Calculations on orthorhombic FeSe (Cmme) ((001) in-plane biaxial strain of +0.5%) with r2SCAN meta-GGA yield a net magnetic moment μ of 0.00 μB/atom.
Calculations on hexagonal SbVAs2I2 (P-6m2) with LAK yield a net magnetic moment μ of 0.18 μB/atom.
Calculations on monoclinic double perovskite Lu2MnNiO6 with r2SCAN meta-GGA yield a net magnetic moment μ of 0.50 μB/atom. Measurements on Lu2MnNiO6 (P21/c) find a saturation moment per atom of 0.52 μB (2.5 K, magnetometry).
With GGA-PBEsol, we obtain for tetragonal MnCoPt3Ni3 (P-4m2) a net magnetic moment μ of 1.12 μB/atom.
With GGA-PBE, we obtain for orthorhombic CuNi2O3 (Cmcm) a net magnetic moment μ of 0.59 μB/atom.
Calculations on monoclinic Sr3FeGe2O8 (C2/c) with PBE+U yield a net magnetic moment μ of 0.29 μB/atom.
Calculations on hexagonal Ba2MnS3 (P-6) with GGA-PBE yield a net magnetic moment μ of 0.83 μB/atom.
With GGA-PBEsol, we obtain for monoclinic Fe2GaP (P21) a net magnetic moment μ of 0.51 μB/atom.